{"compound": "2H-AlCuO2", "system": "(0001) in-plane biaxial strain of -2%", "method": "HSE06", "calculated smallest direct gap [eV]": 3.872}
{"compound": "SrZn2Ge2", "space_group": "I4/mmm", "system": "+1% uniaxial strain along [100]", "method": "r2SCAN", "lattice constant c [Å]": 10.50, "density [g/cm³]": 5.931, "mean distance to the nearest neighbour [Å]": 2.717, "shortest distance from Zn to its first shell of neighbours [Å]": 2.577, "longest distance from Zn to its first shell of neighbours [Å]": 2.596, "mean transverse strain [%]": -0.259, "measured": "unstrained SrZn2Ge2 (I4/mmm): a = 4.391, c = 10.632 Å (powder XRD)"}
{"compound": "IrNi2PdSi4", "space_group": "Pm, #6", "method": "PET-OMat-S (machine-learned potential)", "bulk modulus [GPa]": 170}
{"compound": "MgGe2SiO5", "space_group": "P3m1", "method": "LDA", "calculated smallest direct gap [eV]": 0.417}